With HSEsol, we obtain for the (001) surface plane of MgHf5Ir6 (Immm, orthorhombic) (13.0 Å film) a work function of 4.65 eV.
Calculations on neutral antisite antimony on the titanium sublattice (SbTi) (next to 4 In, 2 Sb and 6 Ti) in Ti5In2Sb (I4/mmm, tetragonal) (32-atom cell, from the pure elements) with SevenNet-0 (machine-learned potential) yield a defect formation energy of 0.67 eV.
With r2SCAN meta-GGA, we obtain for MgZnHf4O10 (Amm2, orthorhombic) an energy of mixing from MgHf2O5 and ZnHf2O5 in the Cmcm structure of 0.223 meV/atom.
With HSE06 hybrid DFT, we obtain for Si11C3 (Cm, monoclinic) a density of states within about 0.4 eV of the Fermi level of 0.069 states/eV per atom.
With r2SCAN meta-GGA, we obtain for the (11-20) surface plane of FeCo3Ni2 (P3m1, trigonal) (6.1 Å film) a surface energy of 2.47 J/m2.
Calculations on V substituting for Ta in M'-YTaO4 (P2/c) (1 in 4) with MS0 yield a calculated widest gap near the Fermi level of 3.010 eV and a calculated gap between filled and empty levels of 3.010 eV. In the lab, YTaO4 (P2/c) shows an optical gap of 5.1 eV (at an unstated temperature, from absorption and luminescence, on a powder).
With WC+SOC, we obtain for La2Pt2Mg (P4/mbm, tetragonal) a density of states within about 0.4 eV of the Fermi level of 0.726 states/eV per atom.
With r2SCAN+rVV10, we obtain for substitutional arsenic on the silicon site (AsSi) in Co2AlSi2 (P-3m1, trigonal) (1 in 18) a substitution energy of 1.02 eV.